Simulation summary

| Formula | Symmetry | Case | Method | Remark | Result | expt. |
|---|---|---|---|---|---|---|
| low quartz (SiO2) | - | - | RPBE//rev-vdW-DF2 | not checked against measurements | formation energy per atom -2.61 eV per atom | formation enthalpy = -910.6 kJ/mol, or -3.146 eV/atom (298.15 K, CODATA key value) |
| tetragonal Ta4N3 | I4/mmm, tetragonal | an ordered alloy | PBEsol on r2SCAN geometries | - | formation energy per atom -1.10 eV per atom | - |
| rutile-type RuO2 | - | - | RPBE//rev-vdW-DF2 | not checked against measurements; open d shells are described poorly without a U | formation energy per atom -0.83 eV per atom | formation enthalpy = -72.8 kcal/mol (298 K) |
| hexagonal HfB2 | P6/mmm, hexagonal | - | DFT-r2SCAN | - | formation energy per atom -1.07 eV per atom | formation enthalpy = -80 kcal/mol (298 K) |
| CoZn13 | C2/m | - | RPBE//rev-vdW-DF2 | not checked against measurements | formation energy per atom -0.05 eV per atom | - |
| rutile-type IrO2 | - | - | RPBE//rev-vdW-DF2 | not checked against measurements | formation energy per atom -0.60 eV per atom | formation enthalpy = -242.7 kJ/mol (298.15 K) |
| VF2 | P42/mnm | - | rev-vdW-DF2 | not checked against measurements; has imaginary modes; open d shells are described poorly without a U | formation energy per atom -2.54 eV per atom | - |
| tetragonal ZnP2 | P4_12_12, tetragonal | - | r2SCAN+rVV10//rev-vdW-DF2 | not checked against measurements | formation energy per atom (from solid Zn and black phosphorus) -0.32 eV per atom | - |
| Mo3B2 | P4/mbm | - | r2SCAN+rVV10//rev-vdW-DF2 | not checked against measurements | formation energy per atom -0.41 eV per atom | - |
| TaBr5 | Pnma | - | RPBE//rev-vdW-DF2 | not checked against measurements | formation energy per atom (from solid Ta and Br₂ gas) -0.92 eV per atom | - |
| tetragonal Nb4O5 | P4_2/nmc, tetragonal | - | r2SCAN+rVV10//rev-vdW-DF2 | not checked against measurements; open d shells are described poorly without a U | formation energy per atom -2.46 eV per atom | - |
| γ-Rh2Zn11 | - | - | RPBE//rev-vdW-DF2 | not checked against measurements | formation energy per atom -0.24 eV per atom | - |
| Magnéli phase Ti5O9 | - | - | rev-vdW-DF2 | not checked against measurements; open d shells are described poorly without a U | formation energy per atom -3.17 eV per atom | formation enthalpy = -4319.5 kJ/mol (298 K) |
| monoclinic MoP4 | C2/c, monoclinic | - | rev-vdW-DF2 | not checked against measurements | formation energy per atom (from solid Mo and black phosphorus) -0.36 eV per atom | - |
| hexagonal Sc2Al | P6_3/mmc, hexagonal | - | rev-vdW-DF2 | - | formation energy per atom -0.37 eV per atom | - |
| orthorhombic NiSi | Pnma, orthorhombic | - | PBEsol on r2SCAN geometries | - | formation energy per atom -0.59 eV per atom | formation enthalpy = -83.9 kJ/mol (298 K) |
| tetragonal Ta4N5 | I4/m, tetragonal | - | RPBE on r2SCAN geometries | - | formation energy per atom -0.89 eV per atom | - |
| γ-brass Cu9Al4 | - | - | r2SCAN+rVV10//rev-vdW-DF2 | - | formation energy per atom -0.23 eV per atom | formation enthalpy = -294 kJ/mol (298 K) |
| Cu3P | P63cm | - | rev-vdW-DF2 | not checked against measurements | formation energy per atom (from solid Cu and black phosphorus) -0.01 eV per atom | - |
| W2C | P-31m | - | RPBE on rescaled r2SCAN geometries | - | formation energy per atom -0.04 eV per atom | W2C (phase not stated): formation enthalpy = -6.3 kcal/mol (298 K, combustion calorimetry) |
| Co5B16 | Pmma | - | rev-vdW-DF2 | not checked against measurements | formation energy per atom -0.17 eV per atom | - |
| rhombohedral NiO | R-3m, rhombohedral | - | optB88-vdW//rev-vdW-DF2 | not checked against measurements; open d shells are described poorly without a U | formation energy per atom -0.85 eV per atom | formation enthalpy = -239.7 kJ/mol (powder, 298 K, experimental value from Kubaschewski's thermochemical tables) |
| WCl5 | C2/m | - | RPBE//rev-vdW-DF2 | not checked against measurements; open d shells are described poorly without a U | formation energy per atom -0.76 eV per atom | formation enthalpy = -512.96 kJ/mol (single crystal, 298.15 K, from gas enthalpy less sublimation heat, uncertainty 41.8, vapour pressure) |
| orthorhombic WOI3 | Pnnm, orthorhombic | - | rev-vdW-DF2 | not checked against measurements; open d shells are described poorly without a U | formation energy per atom (from solid W and O₂ gas and I₂ gas) -0.94 eV per atom | - |
| trigonal Ti6O | P-31c, trigonal | - | rev-vdW-DF2 | not checked against measurements | formation energy per atom -0.88 eV per atom | - |
| WF6 | Pnma | - | r2SCAN+rVV10//rev-vdW-DF2 | not checked against measurements; has imaginary modes | formation energy per atom -2.91 eV per atom | WF6 (phase not stated): formation enthalpy = -418.2 kcal/mol (solid, referred to 298 K, above its melting point) |
| tetragonal Ti3Si | P4_2/n, tetragonal | - | rev-vdW-DF2 | - | formation energy per atom -0.49 eV per atom | - |
| tetragonal Co2B | I4/mcm, tetragonal | - | r2SCAN+rVV10//rev-vdW-DF2 | not checked against measurements | formation energy per atom -0.22 eV per atom | - |
| trigonal Ni2Al3 | P-3m1, trigonal | - | PBEsol on rescaled r2SCAN geometries | - | formation energy per atom -0.62 eV per atom | formation enthalpy = -67.5 kcal/mol (298 K) |
| monoclinic CuP2 | P2_1/c, monoclinic | - | optB88-vdW//rev-vdW-DF2 | not checked against measurements | formation energy per atom (from solid Cu and black phosphorus) -0.12 eV per atom | - |
| tetragonal RhO2 | P4_2/mnm, tetragonal | - | rev-vdW-DF2 | not checked against measurements; open d shells are described poorly without a U | formation energy per atom -0.94 eV per atom | formation enthalpy = -0.8462 eV/atom (powder, 298.15 K, solid-state EMF cell) |
| cubic VAl10 | Fd-3m, cubic | - | rev-vdW-DF2 | - | formation energy per atom -0.10 eV per atom | - |